| compound | space group | system | method | remark | result | experimental value |
|---|---|---|---|---|---|---|
| Dy2O3 | Ia-3, #206 | - | HSEsol | - | volume 15 Å³/atom | volume 15.01 Å³/atom (diffraction) |
| Na2Ti2As2O | I4/mmm, #139 | - | r2SCAN+D3 | - | formation energy -1.5 eV/atom | - |
| AlSb | F-43m | - | revPBE+D3 | without LO-TO splitting | highest zone-center phonon 324 cm-1 | highest zone-centre phonon 319 cm⁻¹ (infrared reststrahlen reflectivity) |
| TaCl4 | C2/m, #12 | - | r2SCAN | - | lattice constant a 12.261 Å; lattice constant b 6.789 Å; lattice constant c 8.397 Å; cell angle β 131.26 degrees | a = 11.898, b = 6.775, c = 8.145 Å (diffraction cell quoted from ICSD 402406, on the paper's own axes) |
| HoMnO3 | P63cm | - | r2SCAN+U | - | lattice constant a 6.103 Å; lattice constant c 11.412 Å | a = 6.141, c = 11.412 Å (hexagonal) |
| zvyagintsevite (Pd3Pb) | - | - | PET-OMat (a learned potential that was trained on PBE), at its own relaxed structure and not DFT's | - | volume 17 Å³/atom | volume 16.16 Å³/atom (diffraction) |
| rock-salt NaBr | Fm-3m | - | HSE06 | - | static dielectric constant 7 | static permittivity 6 (single crystal, 293 K, at 1 MHz) |
| CsBi4Te6 | C2/m, #12 | - | MS2 | - | theoretical band gap 0.4 eV | band gap 0.1 eV (approximate value) |
| RbInS2 | C2/c, #15 | - | PBEsol | - | lattice constant a 11.079 Å; lattice constant b 11.079 Å; lattice constant c 15.553 Å; cell angle β 100.29 degrees | a = 11.065, b = 11.064, c = 15.58 Å (single crystal, 153 K, single-crystal X-ray diffraction, on the paper's own axes) |
| Ca(OH)2 | P-3m1, #164 | - | HSEsol | - | bulk modulus 37 GPa | bulk modulus 31.6 GPa (single crystal, Brillouin scattering) |
| chalcopyrite MnGeAs2 | - | on the r2SCAN structure | G₀W₀@HSE06 with spin-orbit coupling | - | theoretical band gap 1.7 eV | - |
| MnGeP2 | I-42d | - | PBEsol | - | lattice constant c 10.374 Å | - |
| NZP-type RbTi2(PO4)3 | - | - | rVV10 | - | volume 14 Å³/atom | volume 12.97 Å³/atom (295 K, diffraction) |
| Y2C electride | R-3m, #166 | - | HSEsol | - | magnetic moment 0.1 μB/atom | - |
| hexagonal Mn3Ge | - | - | HSE06+D3 | - | volume 15 Å³/atom | - |
| Na2In2SiS6 | Cc, #9 | - | PBEsol | - | volume 25 Å³/atom | volume 24.43 Å³/atom (293 K, diffraction) |
| rhombohedral B4C | - | - | vdW-DF-cx | - | longitudinal speed of sound 13.5 km/s; transverse speed of sound 8.30 km/s; Debye temperature 1392 K | longitudinal speed of sound 14.07 km/s (ceramic, ultrasonic), transverse speed of sound 8540 m/s (300 K), Debye temperature 1300 K (rhombohedral) |
| Ba5Nb4O15 | P-3m1 | - | PBE | - | lattice constant a 5.846 Å; lattice constant c 11.916 Å | a = 5.79, c = 11.794 Å (powder XRD) |
| 1T-VSe2 | - | - | PBE0 | - | bulk modulus 15 GPa | bulk modulus 46.5 GPa (1T trigonal, 300 K, high-pressure powder x-ray diffraction) |
| hcp Tc | P63/mmc | - | SCAN | - | lattice constant a 2.727 Å; lattice constant c 4.373 Å | a = 2.735, c = 4.388 Å (hcp, 99Tc isotope) |
| Cs2ZnGe3Se8 | P2_12_12_1, #19 | - | SCAN | - | lattice constant a 7.615 Å; lattice constant b 12.878 Å; lattice constant c 17.823 Å | a = 7.576, b = 12.619, c = 17.654 Å (293 K, diffraction, on the paper's own axes) |
| K2Zn(CN)4 | Fd-3m | - | optB88-vdW | - | bulk modulus 20 GPa | - |
| B20 CoSi | P213 | - | revPBE | - | magnetic moment 0.0 μB/atom | - |
| CsGdZnTe3 | Cmcm, #63 | - | r2SCAN+D4 | - | lattice constant a 4.428 Å; lattice constant b 16.899 Å; lattice constant c 11.753 Å | a = 4.416, b = 16.715, c = 11.699 Å (153 K, X-ray diffraction, on the paper's own axes) |